Calculated properties

At the DFT (LDA) level, tetragonal LiBSiS₄ (I4̄, tetragonal) shows a theoretical E_g (direct) of 2.848 eV.

At the DFT-PBEsol level, trigonal NiCoRuGe₆ (P3m1, trigonal) shows a cell volume per atom of 15.5 Å^3/atom.

At the MACE-MPA-0 (machine-learned potential) level, PdAg5Sn2 (Pmm2) shows an E_form of -0.10 eV/atom.

According to mBJ, NaAgCl2 (P4/mmm) (remark: doubtful) has a harmonic mean of the directional hole effective masses of 0.999 m_e.

Experiment gives ScN (Fm-3m) a volume of 11.46 Å³/atom (diffraction). At the MACE-MPA-0+D3(BJ) (machine-learned potential) level, hexagonal ScN (P6₃/mmc, hexagonal) shows a cell volume per atom of 13.1 Å^3/atom.

At the DFT-PBEsol level, SnGeSi2O8 (P1) (+2.4% biaxial strain in the (001) plane) shows a maximum first-shell bond length around oxygen of 1.960 Å and a perpendicular strain ε_⊥ along the (001) normal of -0.438 %.

According to HSE06@PBE, GeSiO4 (P21/c) (+1% uniaxial strain along [010]) has a theoretical E_g of 4.93 eV.

According to DFT (LDA), hexagonal Na₆SbBi (P6̄m2, hexagonal) (+1% uniaxial strain along [0001]) has a strain-induced change in total energy of 0.450 meV atom⁻¹ and an applied uniaxial stress (σ > 0 for tension) of 0.499 GPa.

According to DFT-PBEsol, Mg5Hg (P2/m) has an E_form of -0.11 eV/atom.

At the DFT-PBEsol level, tetragonal Co₂Sr₃O₅Br₂ (I4/mmm, tetragonal) shows a cell volume per atom of 16.0 Å^3/atom.

Experimentally, unstrained TiO2 (I41/amd) has a volume of 11.17 Å³/atom (diffraction). According to PET-OMAD-S (machine-learned potential), anatase TiO₂ (I4₁/amd, tetragonal) (-1% uniaxial strain along [001]) has a cell volume per atom of 11.3 Å^3/atom.

In experiments on unstrained AlFe (Pm-3m), the density is 5.56 g/cm³. At the DFT-PBEsol level, CsCl-type AlFe (-2% biaxial strain in the (110) plane) shows a volumetric mass density of 6.152 g/cm^3, an average nearest-neighbor distance of 2.415 Å, a shortest center-to-vertex distance in the Al coordination polyhedron of 2.415 Å and a maximum first-shell bond length around aluminum of 2.466 Å.

At the MACE-MPA-0 (machine-learned potential) level, Cd3Zn3Ga2 (Amm2) shows a frequency of the lowest Γ-point optical mode (negative values denote imaginary frequencies) of 18.06 cm-1.

In the lab, Rb4SnO4 (P-1) shows a = 6.773, b = 6.776, c = 10.122 Å (diffraction, on the paper's own axes). At the DFT-PBE level, Rb4SnO4 (P-1) (+3% uniaxial strain along [100]) shows a cell length a of 7.118 Å, a cell length b of 7.118 Å, a lattice constant c of 9.927 Å, a volumetric mass density of 4.051 g/cm^3, an average nearest-neighbor distance of 2.357 Å and a shortest center-to-vertex distance in the Rb coordination polyhedron of 2.773 Å.

As measured, Nd2O2Se (P-3m1) has a volume of 19.12 Å³/atom (diffraction). At the DFT-PBEsol level, trigonal Nd₂O₂Se (P3̄m1, trigonal) shows a cell volume per atom of 18.4 Å^3/atom.

As measured, Cs2S3 (Cmc21) has a volume of 34.21 Å³/atom (diffraction). At the DFT-r2SCAN level, orthorhombic Cs₂S₃ (Cmc2₁, orthorhombic) shows a cell volume per atom of 35.2 Å^3/atom.

At the DFT-r2SCAN level, RuIr3GeSi3 (R3) shows an E_form of -0.45 eV/atom.

At the DFT-PBEsol level, TiCr3O6 (R3) (+2% uniaxial strain along [1-100]) shows a cell volume per atom of 9.6 Å^3/atom.

According to PET-OMat-S (machine-learned potential), CaHgSn2 (P4/mmm) has an E_form of -0.39 eV/atom.

According to DFT-PBE, monoclinic Ni₂PdCo (C2/m, monoclinic) (+2% uniaxial strain along [100]) has a cell length a of 8.648 Å, a cell length b of 2.596 Å, a lattice constant c of 4.450 Å, a volumetric mass density of 9.580 g/cm^3, an average nearest-neighbor distance of 2.520 Å and a shortest center-to-vertex distance in the Co coordination polyhedron of 2.529 Å.

According to vdW-DF-C09, TiWO5 (Amm2) (remark: doubtful) has a density of states within about 0.2 eV of the Fermi energy of 0.094 states/eV per atom.

According to DFT-HSE06, rhombohedral CdPbSeTe (R3m, rhombohedral) (-1.5% uniaxial strain along [11-20]) has a theoretical E_g (direct) of 1.353 eV.

According to DFT-PBEsol, orthorhombic Ti₂TaZrSi₄ (Pmm2, orthorhombic) (at 3 GPa) has a cell volume per atom of 15.0 Å^3/atom.

At the DFT-r2SCAN level, Sr3Hf2TaO9 (P4/mmm) shows a density of states within about 0.4 eV of the Fermi energy of 0.145 states/eV per atom.